| compound | space group | system | functional | remark | result | experiment |
|---|---|---|---|---|---|---|
| orthorhombic zinc cobalt fluoride (ZnCoF4) | Cmmm, orthorhombic | - | PBEsol+U | - | volume 11 Å³ per atom | - |
| tetragonal lanthanum ruthenium aluminum oxide (La2RuAlO6) | I4/m, tetragonal | +1% (001) biaxial strain, out-of-plane dimension fixed | PBEsol | - | mean distance to the nearest neighbour 2.028 Å; shortest distance from Al to its first shell of neighbours 1.890 Å; longest distance from Al to its first shell of neighbours 1.906 Å | - |
| GeSnS2Se2 | - | sheet | PBE+D3(BJ) | doubtful: the gap is so narrow that the bands may be inverted | hole mass (harmonic mean over directions) 0.364 m_e | - |
| Rb3ScCl6 | Fm-3m | - | r2SCAN | - | lattice constant a 11.07 Å; density 2.519 g/cm³; mean distance to the nearest neighbour 2.827 Å | a = 10.687 Å (293 K, diffraction) |
| orthorhombic W2TeO9 | Cmmm, orthorhombic | sheared by +1.5% between the [001] and [010] axes | PBE | - | energy relative to the unstrained cell 0.644 meV/atom; shear stress 0.906 GPa | - |
| rhombohedral Cd2Mg3S4Te | R3m, rhombohedral | - | PBE | - | hole mass (harmonic mean over directions) 0.310 m_e | - |
| hexagonal GeSiO4 | P6_3, hexagonal | 12 GPa | PBE | - | mean electron effective mass 0.52 electron masses | - |
| tetragonal Hg2Ca2AsSb | P4mm, tetragonal | - | PET-OMAD-S (machine-learned potential) | - | formation energy -0.5 eV per atom | - |
| monoclinic In2AlPAs2 | Cm, monoclinic | - | HSE06@PBE | - | calculated band gap 1.1 eV | - |
| Mn2GaP3 | P-6m2 | at 9 GPa | PET-OMat-S (machine-learned potential) | - | volume 13 Å³ per atom | - |
| monoclinic Ga4PAs3 | Cm, monoclinic | - | r2SCAN | without LO-TO splitting | highest zone-center phonon frequency 348 cm⁻¹ | - |
| trigonal Pt3Se4Te2 | P3m1, trigonal | - | rVV10 | - | lattice constant a 3.937 Å; lattice constant c 15.57 Å; density 9.190 g/cm³; mean distance to the nearest neighbour 2.632 Å | - |
| beta-zirconium nitride iodide | - | (0001)-plane biaxial strain: -1.5% | PBE+D3(BJ) | - | hole mass (harmonic mean over directions) 0.538 m_e; energy relative to the unstrained cell 6.707 meV/atom; mean in-plane stress, positive in tension -3.520 GPa | - |
| cubic copper silver chloride (Cu3AgCl4) | P-43m, cubic | - | GFN1-xTB (tight binding) | - | volume 22 Å³ per atom | - |
| wurtzite AlN | P63mc | -1% uniaxial strain along [0001] | MEAM (force field) | without LO-TO splitting | highest zone-center phonon frequency 801 cm⁻¹ | AlN (F-43m): highest zone-centre phonon = 646 cm⁻¹ (film, infrared spectroscopic ellipsometry) |
| monoclinic gallium aluminum antimonide (GaAlSb2) | Cm, monoclinic | - | LDA | doubtful: the gap is so narrow that the bands may be inverted | mean electron effective mass 0.07 electron masses | - |